Calculated properties

Formula; Space group; System; Theory; Remark; Highest Γ-point phonon frequency [1/cm]; lab value
Al2PSb; P3m1; -; DFT-PBEsol; without LO-TO splitting; 412; -
AlCY2; No. 166; -; PET-OMat-S (machine-learned potential); without LO-TO splitting; 452; -
Al5As2Sb3; No. 119; +1% biaxial strain in the (001) plane; DFT-PBEsol; without LO-TO splitting; 346; -
LiP3Si2; No. 44; +0.75% shear strain between [001] and [100]; DFT-r2SCAN; without LO-TO splitting; 526; -
Sr2CuS3; Immm; on the lattice of Ba2CuS3; DFT-r2SCAN; without LO-TO splitting; 261; -
AsF6NaRb2; No. 225; -; r2SCAN+D3(BJ)-ATM; without LO-TO splitting; 492; -
MgN2Ta; No. 166; -; HISS; without LO-TO splitting; 737; -
CuHfY; No. 129; -; MACE-MPA-0 (machine-learned potential); without LO-TO splitting; 192; -
AlCu2InS4; No. 121; -1.5% uniaxial strain along [001]; DFT-PBEsol; without LO-TO splitting; 448; -
LaMgGa2Al; I-4m2; -; DFT-PBEsol; without LO-TO splitting; 283; -
PtS6Sn2; No. 164; on the lattice of Sn2PtSe6; rVV10; without LO-TO splitting; 297; -
InLiS2; No. 156; -; AM05; without LO-TO splitting; 381; InLiS2 (Pna21): highest zone-centre phonon = 400.4 cm⁻¹ (single crystal, polarized infrared reflectivity fit)
AuCa2; No. 64; +1% uniaxial strain along [100], other dimensions held; DFT-r2SCAN; without LO-TO splitting; 173; -
Ge2MoSb2Zr; No. 99; -; DFT-PBEsol; without LO-TO splitting; 249; -
In5Ir4Mg3; No. 215; -; DFT-r2SCAN; without LO-TO splitting; 252; -
BrH3Si; No. 36; at 4 GPa; rVV10; without LO-TO splitting; 2297; -
Ba2GaO6Sb; No. 225; -; WC; without LO-TO splitting; 695; -
Ca2GeP4Sn; No. 82; -; DFT-PBEsol; without LO-TO splitting; 379; -
B-O5Ta2; -; -; DFT-PBEsol; without LO-TO splitting; 944; -
MoNbTaW; No. 139; -; DFT-PBEsol; without LO-TO splitting; 250; -
AlTa2W; No. 225; -; DFT-PBEsol; without LO-TO splitting; 307; -
AlCu2Rh; No. 123; -; PET-OMAD-S (machine-learned potential); without LO-TO splitting; 305; -
CaMg3; No. 225; -; DFT-r2SCAN; without LO-TO splitting; 238; -
BeCd2S8Zn5; No. 160; -; DFT-PBEsol; without LO-TO splitting; 604; -
Ta5V; P4/mmm; -; HISS; without LO-TO splitting; 234; -
AuTiZr2; No. 123; +1.6% biaxial strain in the (100) plane, other dimensions held; DFT-HSE06; without LO-TO splitting; 227; -
Mo4Nb2W3; No. 164; +1% biaxial strain in the (0001) plane, other dimensions held; DFT-PBEsol; without LO-TO splitting; 244; -
BiF4Na; No. 123; -; DFT-PBEsol; "doubtful; without LO-TO splitting"; 370; -
HfHg2Zr; No. 99; -; DFT-r2SCAN; without LO-TO splitting; 172; -
CsInBr3; Fm-3m; -; DFT-PBEsol; without LO-TO splitting; 158; -
AsB4P2Sb; No. 115; -; PET-MAD-S 1.6 (machine-learned potential); without LO-TO splitting; 766; -
BeCdHgTe3; No. 44; on the lattice of BeHgZnTe3; DFT-r2SCAN; without LO-TO splitting; 450; -